Simulation summary

BaMgMn2O6 in P-31m | DFT-HSE06 | calculated VBM–CBM gap 4.04 eV
titanium tantalum oxide (TiTaO4) in Cmm2, double counting: fixed, bands: r2scan, kelvin: 600, wavelength: 5000 | r2SCAN+DMFT at 600 K with no U on the anions and a fixed double counting, paramagnetic, from the conductivity under 0.5 eV | DMFT plasma energy from the partial conductivity sum rule with a cutoff of 0.5 eV 1.74 eV
Sn3TeSe2 in Pnma, temperature: 600, bands: hse06, carriers: electrons, doping: 19 | strained cells' stresses (r2SCAN+rVV10) | input longitudinal modulus for the AMSET calculation 51 GPa
palladium copper hydride (Pd4Cu3H3) in R3 | r2SCAN+rVV10 | bulk modulus B 167 GPa
intermetallic CoBe4Al in P-6m2 | DFT-r2SCAN | modulus of rigidity 155 GPa | tensile modulus 347 GPa
Sc2O2S (scandium oxysulfide) in P-3m1 | DFT-r2SCAN | density 3.78 g/cm³ | signed distance to the hull of all other phases (positive above) 7 meV/atom | cohesive energy per atom 6.67 eV per atom
NaAgIn2Se2S2 in R-3m | DFT-r2SCAN | net spin moment 0.00 μB per atom
GeI2 (germanium diiodide) in P63/mmc, temperature: 600, bands: hse06, carriers: electrons, doping: 19 | phonons at Γ and the response to a field (r2SCAN+D4) | low-frequency dielectric constant used as input to AMSET 20.9 | effective PO phonon energy ħω_PO 18 meV
Ca6Sn2NH in Fm-3m, temperature: 300, mass of: H, mass: 19.0 | Boltzmann equation in r2SCAN, with H's mass set to 19 | off-diagonal share of the phonon thermal conductivity at 300 K from r2SCAN Boltzmann transport with one atomic species assigned a different mass 7.31 % | r2SCAN BTE 4ph share of heat-carrying phonon scattering at T = 300 K with mass substitution on one element 14.9 % | κ-weighted median phonon MFP at 300 K with mass substitution on one element (Boltzmann transport, r2SCAN meta-GGA) 17.0 nm | κL along a at 300 K (BTE, r2SCAN, one element's mass modified) 3.35 W/mK | κl,b (300 K, BTE, r2SCAN, mass substitution on one element) 3.35 W/mK | c-axis lattice thermal conductivity at 300 K from the Boltzmann transport equation in r2SCAN with the atomic mass of one element altered 3.35 W/mK
terbium copper oxide (TbCuO3) in Pnma | r2SCAN+U | enthalpy of formation -2.31 eV per atom
kotulskite (PdTe) in P63/mmc | r2SCAN, quasi-harmonic to first order | average linear CTE at 300 K (r2SCAN) 14.8 ppm/°C | r²SCAN mean coefficient of linear thermal expansion (CLTE) between 300 and 1000 K 15.1 ppm/°C | r2SCAN-calculated mean Grüneisen constant at 300 K 2.41 | r2SCAN thermal pressure coefficient at 300 K 4.55 MPa/K
rock-salt CaTe in Fm-3m | DFT-r2SCAN | enthalpy of formation -1.93 eV per atom; vs measured: formation enthalpy -263.6 kJ/mol (B1, 298.15 K)
Cd(IO3)2 (cadmium iodate) in P21 | r2SCAN+rVV10 | atomic volume 14.9 Å³/atom; vs measured: Cd(IO3)2 (P212121): volume 15.86 Å³/atom (diffraction)
RbPbAu3Si2Te6 in P312 | r2SCAN+rVV10, harmonic | lowest zone-center optical phonon frequency from r2SCAN (imaginary modes shown as negative) -10 cm⁻¹ | r2SCAN frequency of the highest-lying Γ phonon before the LO-TO correction 459 cm⁻¹ | r2SCAN minimum phonon frequency ω_min over cell-doubling modes (< 0 if imaginary) 7 cm⁻¹ | r2SCAN most negative phonon frequency (0 if no imaginary modes) -10 cm⁻¹ | highest lattice vibrational frequency from the r2SCAN meta-GGA 459 cm⁻¹
Ta2MnB2 in P4/mbm, (201) surface | DFT-r2SCAN | vacuum work function 4.51 eV
InSb3O6 in P21 | r2SCAN+rVV10 | atomic volume 17.1 Å³/atom
thallium scandium telluride (TlSc3Te5) in C2/m, (20-1) slab | DFT-r2SCAN | surface energy 0.26 J/m2
Sc2Ti3Ni4CuSn4Sb in Imm2 | DFT-r2SCAN | enthalpy of formation -0.63 eV per atom
lithium strontium lanthanum oxide (Li3Sr3La5O12) in Pm | DFT-HSE06 | εs 21.8
Sc2Te3 (scandium(III) telluride) in C2/m | optB86b-vdW | atomic volume 29.1 Å³/atom; vs measured: Sc2Te3 (Fddd): volume 29.41 Å³/atom (298 K, diffraction)
Nd3ScBi5 in P63/mcm, (10-10) surface | r2SCAN+rVV10 | vacuum work function 3.88 eV
YRu2Si2 in I4/mmm, (001) surface | r2SCAN+rVV10 | surface energy 1.87 J/m2
LiCuB3N3I2 in P21, no spin | r2SCAN+rVV10 | calculated VBM–CBM gap 2.70 eV
CsSb3O8 in P-3m1 | DFT-r2SCAN | density 4.64 g/cm³ | signed distance to the hull of all other phases (positive above) 116 meV/atom | cohesive energy per atom 4.04 eV per atom
intermetallic CaZr2NbIn2(001) slab in P4/mmm | DFT-PBEsol | surface energy 0.98 J/m2
lead lanthanum sulfide (PbLa2S4) in I-42d, (100) slab | DFT-r2SCAN (remark: may be polar) | surface energy 0.73 J/m2
copper beryllium telluride (Cu3BeTe4) in I-42m | r2SCAN+rVV10 | modulus of rigidity 14 GPa | tensile modulus 39 GPa
K2Na2Ta3WO12 in R3m | r2SCAN with the coupling to phonons | electronic specific heat coefficient γ calculated with r2SCAN 9.84 mJ/(mol K²)
BaWNF5 in Cm | DFT-HSE06 | calculated VBM–CBM gap 4.78 eV
Sn5TeS4 in Cmc21, temperature: 600, bands: hse06, carriers: holes, doping: 19 | perturbation theory (r2SCAN) | high-frequency dielectric constant ε∞ used in the AMSET calculation 11.9
rubidium hafnium oxide (Rb2HfO3) in Cmc21 | r2SCAN0 | calculated VBM–CBM gap 5.41 eV
magnesium nickel oxide (Mg4NiO5) in P63/mmc, temperature: 300 | Boltzmann equation in r2SCAN+U | mean relative phonon linewidth at 300 K (BTE, r2SCAN+U) 0.96 % | proportion of κ_lat due to intermode phonon tunnelling at 300 K (Boltzmann transport, r²SCAN+U) 3.75 %